Compound & Space group & System & observed & Theory & Computed smallest direct gap [eV] \\
\hline
Ca₃O₂Se & P3̄m1 & - & - & LAK & 2.353 \\
YSc₂Ga₃N₆ & C2 & with the lattice vectors of YSc₂Al₃N₆ & - & DFT (LDA) & 1.612 \\
WSSe & P3̄m1 & under +3% shear between [11̄00] and [112̄0] & WSSe (alloy, P63/mmc): optical gap 1.77 eV (1 layer, micro-photoluminescence peak) & GW (G0W0@PBE) & 2.168 \\
Cu2InAlO4 & P-3m1 & +3% biaxial strain in the (10-10) plane & - & DFT (LDA) & 1.050 \\
ordered Mg₀.₅Zn₀.₅S₅ & C2/m & with the lattice vectors of MgCdS₁₀ & - & PBE0@PBE & 2.533 \\
Al2ScN3 & P3m1 & +1.5% uniaxial strain along [1-100] & - & HSE03 & 4.089 \\
TiSiC2 & P3m1 & +1% biaxial strain in the (0001) plane & - & HSE06+D3(BJ) & 2.038 \\
SnGeSi₂O₈ & Cmm2 & +1.6% (100) biaxial strain & - & HSE06@PBE & 3.990 \\